PBE0@PBE run on In3GaP4 (P-43m), -3% [111] uniaxial strain, lateral dimensions fixed finished: calculated energy band gap = 2.34 eV; vs experimental value: In0.75Ga0.25P (P63mc): band gap 1.6 eV (nanostructure, 10 K, photoluminescence assigned to band-to-band emission)
revTPSS run on YAlN2 (C2/m) finished: calculated energy band gap = 1.90 eV
GGA-PBE run on K2GeWF12 (Cmmm) finished: calculated energy band gap = 1.30 eV
PBE0 run on Ba2HfZrO6 (Fm-3m) finished: calculated energy band gap = 5.64 eV
rSCAN run on cubic perovskite PbSnO3 (Pm-3m), +2% uniaxial strain along [001], other dimensions held finished: calculated energy band gap = 1.93 eV; vs experimental value: unstrained PbSnO3 (Fd-3m): band gap 2.8 eV (powder, UV-vis diffuse reflectance)
GGA-PBE run on Co3NiSi8 (Pmmm), +3% uniaxial strain along [100] finished: calculated energy band gap = 0.00 eV
HSE run on Sb2Te3, two-dimensional crystal finished: calculated energy band gap = 1.11 eV
GFN1-xTB (tight binding) run on 2H-SiC (P63mc), -1% uniaxial strain along [11-20] finished: calculated energy band gap = 2.61 eV; vs experimental value: unstrained SiC (2H, P63mc): band gap 3.2 eV
PBE0@PBE run on PbCl2 (P-3m1) finished: calculated energy band gap = 4.37 eV; vs experimental value: PbCl2 (orthorhombic, Pnma): band gap 4.86 eV (5 K, from n=1 and n=2 excitons, assumed hydrogenic, exciton series)
GGA-PBE run on HfZrO4 (I41/a), +1.5% [001] uniaxial strain, lateral dimensions fixed finished: calculated energy band gap = 4.39 eV
r²SCAN0 run on β-GaSe (P63/mmc), -1.5% biaxial strain in the (0001) plane finished: calculated energy band gap = 2.82 eV; vs experimental value: unstrained GaSe (P63/mmc): band gap 2.0 eV
B3LYP run on Sc2AlGaO6 (R3) finished: calculated energy band gap = 6.95 eV
HSE06@PBE run on zinc-blende ZnSe (F-43m) finished: calculated energy band gap = 2.36 eV; vs experimental value: band gap 2.67 eV (300 K, direct)
PBE+D3(BJ) run on BeGeS3 (R3m), -2.4% biaxial strain parallel to (0001), zero out-of-plane strain finished: calculated energy band gap = 0.58 eV
GGA-PBE run on PtNi3Ge2Si2 (P4mm), -3% biaxial strain in the (001) plane, other dimensions held finished: calculated energy band gap = 0.00 eV
HSE06@PBE run on SnO (Cmc21) finished: calculated energy band gap = 1.95 eV; vs experimental value: SnO (P4/nmm): band gap 0.7 eV (indirect, optical absorption)
GGA-PBEsol run on MgSi3 (P-6m2) finished: calculated energy band gap = 0.00 eV
GW (G0W0 from PBE) run on WSSe (P-3m1) finished: calculated energy band gap = 1.13 eV; vs experimental value: WSSe (P3m1): optical gap 1.9 eV (film, 1 layer, 0 K, photoluminescence)
revPBE run on HfTiO4 (I-4m2), under an applied pressure of 3 GPa finished: calculated energy band gap = 2.18 eV; vs experimental value: HfTiO4 (orthorhombic, Pbcn): optical gap 3.42 eV (nanostructure, nanocrystalline sputtered film, allowed indirect transition, optical transmission)
GW (G0W0 from PBE) run on HfZrS3Se (P3m1), +3.6% biaxial strain parallel to (0001), zero out-of-plane strain finished: calculated energy band gap = 1.56 eV
HSE06@PBE run on AlNbO4 (Imm2), biaxial ε_∥ = +1%, (001) plane finished: calculated energy band gap = 5.70 eV
GGA-PBEsol run on Na2SiMoO6 (R3), with the lattice vectors of Na2TiMoO6 (remark: doubtful) finished: calculated energy band gap = 1.47 eV
AM05 run on NiFe2 (I4/mmm) finished: calculated energy band gap = 0.00 eV
rev-vdW-DF2 run on HgGaSSe (R3m) finished: calculated energy band gap = 0.00 eV
GFN1-xTB (tight binding) run on HfNb3S8 (I-42m) finished: calculated energy band gap = 0.00 eV
rSCAN run on Hf3Ti2O10 (I4/mmm), with the lattice vectors of Hf3Zr2O10 finished: calculated energy band gap = 1.55 eV
r²SCAN run on Sr2TiZrO6 (P4/mmm) finished: calculated energy band gap = 2.82 eV
optB88-vdW run on TaMoSTe3 (P3m1), -2.4% [1-100] uniaxial strain finished: calculated energy band gap = 0.00 eV
LDA run on CdAs2O6 (P-31m), with the lattice vectors of MnAs2O6 finished: calculated energy band gap = 2.09 eV
BLYP run on NiAl7 (P-6m2), biaxial ε_∥ = +1.5%, (0001) plane finished: calculated energy band gap = 0.00 eV
rev-vdW-DF2 run on WMoS2Se2 (P-6m2), biaxial ε_∥ = +3.6%, (0001) plane finished: calculated energy band gap = 0.00 eV; vs experimental value: WMoS2Se2 (alloy, P63/mmc): optical gap 1.74 eV (nanostructure, UV-Vis absorbance)
GGA-PBE run on HfSi3O8 (Fmm2), under an applied pressure of 6 GPa finished: calculated energy band gap = 4.93 eV